Computed values

rev-vdW-DF2 gives MgTeMoO6 in P21212, No. 18 an average volume per atom of 13.2 A^3/atom. In the lab, it shows a volume of 13.12 Å³/atom (296 K, diffraction).